Computed values

KZnAs in P-6m2 by AM05 → mean atomic volume 26.3 Å^3/atom; vs experiment: KZnAs (P63/mmc): volume 26.43 Å³/atom (diffraction)
Co2ZrSi2 (cobalt zirconium silicide) in #139 by DFT-LDA → mean atomic volume 12.9 Å^3/atom
B2 CsI by DFT-LDA → mean atomic volume 43.4 Å^3/atom; vs experiment: volume 47.62 Å³/atom (diffraction)
ordered Rb0.75Li0.25I in #221 by DFT (PBEsol) → mean atomic volume 44.5 Å^3/atom